DFT-r2SCAN gives Al2SiO5 (I41/amd) a volume per atom of 9.9 Å³/atom. Measurements on Al2SiO5 (P-1) find a volume of 9.19 Å³/atom (diffraction).

DFT-r2SCAN predicts that Cr2LiTe4 (C2/m) has a volume per atom of 25.5 Å³/atom.

DFT-HSE06 predicts that CaNa4P14 (R-3) has a volume per atom of 26.9 Å³/atom.

DFT-r2SCAN gives Be2GeS4 (I-42m) a volume per atom of 17.6 Å³/atom.